| formula | space group | measured | theory | remark | formation energy per atom [eV/atom] |
|---|---|---|---|---|---|
| LaBiAl<sub>2</sub>O<sub>6</sub> | P-3m1, no. 164 | - | WC | doubtful: it includes the strain energy of another functional's geometry | -2.57 |
| HfSi2N4 | Cc | - | GGA-PBE | - | -1.05 |
| Al<sub>2</sub>B<sub>3</sub>As<sub>5</sub> | R3m, no. 160 | - | MACE-MPA-0 (machine-learned potential) | - | 0.06 |
| Si<sub>2</sub>Ge<sub>2</sub>C | Cm, no. 8 | - | RPBE | doubtful: it includes the strain energy of another functional's geometry | 0.33 |
| Sn2S3Se | P3m1 | - | rev-vdW-DF2 | - | -0.46 |
| tin nitride | I-43d, no. 220 | - | PBEsol+D3 | - | 0.06 |
| CaSe2 | I4/mmm | - | MACE-MPA-0 (machine-learned potential) | - | -1.16 |
| B1 silver fluoride | - | formation enthalpy = -1.06 eV per atom (at 298 K, from a thermochemical table) | r2SCAN meta-GGA | doubtful: it includes the strain energy of another functional's geometry | -1.11 |
| BiSbTe3 | Pnma | - | MACE-MPA-0 (machine-learned potential) | doubtful: it relaxed to a cell whose proportions differ from the given one's by over 8% | -0.18 |
| HfNb3N4 | R-3m | - | revPBE | doubtful: it includes the strain energy of another functional's geometry | -1.01 |
| Zn<sub>2</sub>GaSc<sub>3</sub>O<sub>8</sub> | Cm, no. 8 | - | GGA-PBEsol | doubtful: it includes the strain energy of another functional's geometry | -2.68 |
| LuLaTa2O8 | P2 | - | SevenNet-l3i5 (machine-learned potential) | - | -3.25 |
| InGaSSe | Pm, no. 6 | - | PBE+D3(BJ) | - | -0.56 |
| In<sub>5</sub>GaN<sub>6</sub> | Cm, no. 8 | - | PET-OMAD-S (machine-learned potential) | - | -0.09 |
| BaFe<sub>2</sub>P<sub>2</sub> | I4/mmm, no. 139 | - | GGA-PBEsol | - | -0.93 |
| Ba<sub>2</sub>GaTaN<sub>4</sub> | P4mm, no. 99 | - | MACE-MPA-0+D3(BJ) (machine-learned potential) | - | -0.94 |